- KHg<sub>2</sub>ScO<sub>4</sub> [C2/m]: r²SCAN average LO phonon energy 55 meV, clamped-ion dielectric constant ε<sub>∞</sub> for polaron modeling 4.06, static dielectric constant used in the polaron calculation 8.9
- MoO2Br2 [Cc]: the Bethe-Salpeter equation (on r2SCAN's bands) Bethe-Salpeter binding energy E<sub>b</sub> of the first singlet exciton 0.512 eV, singlet–triplet energy gap ΔE<sub>ST</sub> 368.5 meV
- ScGaAl<sub>2</sub> [P4/mmm]: PBEsol ρ(300 K) for 8 nm × 8 nm wire 23.9 micro-ohm cm
- LiHgBi [F-43m]: PBEsol bulk resistivity at room temperature 16.5 micro-ohm cm
- La<sub>2</sub>Cu<sub>2</sub>Br [P-6m2]: r²SCAN heat of formation -0.79 eV atom⁻¹
- Mo<sub>2</sub>Cu<sub>3</sub>Ga<sub>8</sub> [I-43d]: r²SCAN density ρ 7.41 g cm⁻³, energy relative to competing phases -34 meV per atom, cohesion energy 3.71 eV atom⁻¹, DOS at the Fermi level 0.27 per eV per atom
- Ba<sub>2</sub>H<sub>3</sub>Br [P-3m1]: r2SCAN+rVV10 atomic volume 21.4 Å^3/atom [observed: volume = 21.56 Å³/atom (diffraction)]
- BaIn<sub>2</sub>H<sub>2</sub> [P-3m1]: r²SCAN magnetic moment per atom 0.00 μ_B/atom
- sodalite-type ZnO: r²SCAN magnetic moment per atom 0.00 μ_B/atom [observed: ZnO (P63mc): saturation moment per atom = 0.0045 μB (298 K, defect-induced, 480 nm sputtered oxygen-tuned film; thicker films diamagnetic, SQUID magnetometry)]
- hexagonal Re₂TcB₄C [P-6m2]: r²SCAN atomic volume 9.2 Å^3/atom
- orthorhombic MgTcB₄ [Pmmm]: r²SCAN (remark: the magnetic order is undecided) magnetic moment per atom 0.08 μ_B/atom
- Nb<sub>2</sub>BSb [P6<sub>3</sub>/mmc]: r²SCAN atomic volume 16.5 Å^3/atom
- OsSb2 [Pnnm]: DD-r2SCANH with spin-orbit coupling calculated VBM–CBM gap 0.82 eV [observed: band gap = 0.2 eV]
- PbBeGeO<sub>4</sub> [Cm]: DD-r2SCANH with spin-orbit coupling DD-r2SCANH minimum direct gap minus fundamental gap 0.07 eV
- YbZn<sub>2</sub>Ga<sub>2</sub> [I4/mmm]: r²SCAN magnetic moment per atom 0.00 μ_B/atom
- PbTiO<sub>3</sub> [P4mm]: LDA heat of formation -2.62 eV atom⁻¹ [observed: formation enthalpy = -1198.7 kJ/mol (macedonite, 298.15 K)]
- SrCaNF [R3m]: HSE06 calculated direct gap E<sub>g</sub>^dir 2.88 eV
- Ag3AsBr6 [C2/m]: r²SCAN atomic volume 27.1 Å^3/atom
- ThMn2B6 [Immm]: r²SCAN magnetic moment per atom 0.00 μ_B/atom
- Ta2O5 [C2/m]: r²SCAN high-frequency dielectric constant 4.70, minimum optical vibrational frequency 63 cm-1, highest Γ-point phonon frequency including LO–TO splitting 1008 cm-1, highest principal index of refraction 2.34, largest principal component of the Born dynamical charge on tantalum 8.97 e [observed: Ta2O5 (phase not stated): electronic permittivity = 4.84 (from refractive index squared)]
- ZnAl2GeP4 [P2221]: r2SCAN+rVV10 magnetic moment per atom 0.00 μ_B/atom
- CsBr<sub>4</sub>Cl [Pnma]: r2SCAN+rVV10 density ρ 3.79 g cm⁻³, energy relative to competing phases 21 meV per atom, cohesion energy 2.13 eV atom⁻¹
- RbTlTe<sub>2</sub> [I4/mcm], temperature: 300: Boltzmann equation in PET-MAD, on a structure that the potential relaxed and DFT didn't isotropic average of the lattice thermal conductivity κ<sub>l</sub> at 300 K from MLP-based BTE calculations 0.97 W/mK, BTE-calculated κ<sub>latt</sub> in the direction of easiest heat flow at 300 K (ML interatomic potential) 1.58 W/mK, MLIP-BTE phonon thermal conductivity at 300 K, minimised over all directions 0.66 W/mK, κ<sub>L</sub> anisotropy (max/min) at 300 K from the phonon BTE with an ML potential 2.40, mean lattice contribution to the thermal conductivity at 300 K with all elements monoisotopic (Boltzmann equation, machine-learnt potential) 0.97 W/mK, mode-averaged relative phonon linewidth ⟨Γ/ω⟩ (MLFF + BTE, 300 K) 3.6 %
- BaRh<sub>4</sub>Sn<sub>6</sub> [P-6m2]: r²SCAN atomic volume 20.9 Å^3/atom
- NaSrSb [P4/nmm]: r2SCAN+rVV10 calculated VBM–CBM gap 1.35 eV
- Ag<sub>2</sub>GeWO<sub>6</sub> [R3]: TASK calculated difference between the minimum direct gap and the fundamental gap with the TASK functional 0.20 eV
- Pb<sub>2</sub>(HF<sub>2</sub>)(PF<sub>6</sub>)F<sub>2</sub> [P-1]: r2SCAN+rVV10 heat of formation -2.63 eV atom⁻¹
- BeS [Pm-3n]: PBEsol, quasi-harmonic to first order PBEsol coefficient of linear thermal expansion (CLTE) at 300 K, averaged over the three axes 4.6 ppm/K, linear thermal expansivity α averaged from 300 K to 1000 K using the PBEsol functional 6.8 ppm/K, PBEsol Grüneisen parameter γ at 300 K 0.58, (∂P/∂T)_V at 300 K from PBEsol 1.01 MPa/K
- NaAgCrO<sub>4</sub> [Pnma]: HSE06 calculated VBM–CBM gap 3.16 eV
- WP [P6<sub>3</sub>/mmc]: r²SCAN energy relative to competing phases 80 meV per atom, DOS at the Fermi level 0.35 per eV per atom
- RbHgAs [P6<sub>3</sub>/mmc]: PBEsol, quasi-harmonic to first order PBEsol coefficient of linear thermal expansion (CLTE) at 300 K, averaged over the three axes 24.3 ppm/K, PBEsol Grüneisen parameter γ at 300 K 1.37
- Sn<sub>2</sub>GeSe<sub>3</sub> [P3m1]: r2SCAN with spin-orbit coupling VB-edge spin splitting Δ<sub>v</sub> from r2SCAN 115 meV, r2SCAN-calculated Rashba SOC parameter α of the VB edge 1.42 eV Å, r2SCAN share of the spin texture along one axis near the VBM 77 %, conduction-band-edge spin splitting calculated with r²SCAN 124 meV, valley splitting Δ<sub>v</sub> of the valence band edge at the r²SCAN level 0.000 meV